First-principles data

* tetragonal Mn2N [P4_2/mnm]: r2SCAN V/N 10.6 Å³ per atom
* monoclinic C12H8O2S [C2/c], at 1 GPa: HSE06+D3 V/N 9.8 Å³ per atom [experiment: C12H8O2S (C2/c) at ambient pressure: volume = 10.61 Å³/atom (173 K, diffraction)]
* tetragonal Ti5Se4 [I4/m], at 7.5 GPa: PET-OMat-S (machine-learned potential) V/N 17.0 Å³ per atom
* triclinic C15H10Te2 [P-1]: HSE06+D3 V/N 12.4 Å³ per atom